First-principles data

Compound & Symmetry & System & Method & Average volume per atom [Å³/atom] & experimental value \\
\hline
chloranil (C$_{6}$Cl$_{4}$O$_{2}$) & - & +3% (001) biaxial strain & rVV10 & 16.8 & unstrained C6Cl4O2 (P21/c): volume 17.01 Å³/atom (100 K, diffraction) \\
monoclinic Ti$_{8}$CdCu$_{3}$ & C2/m, No. 12 & uniaxial strain ∥ [001]: +1.2% & r2SCAN & 16.1 & - \\
M'-type yttrium tantalate & - & - & r2SCAN & 12.3 & volume 12.22 Å³/atom (diffraction) \\
tetragonal cadmium orthogermanate & I-42d, No. 122 & - & r2SCAN & 14.5 & Cd2GeO4 (Pnma): volume 13.54 Å³/atom (diffraction) \\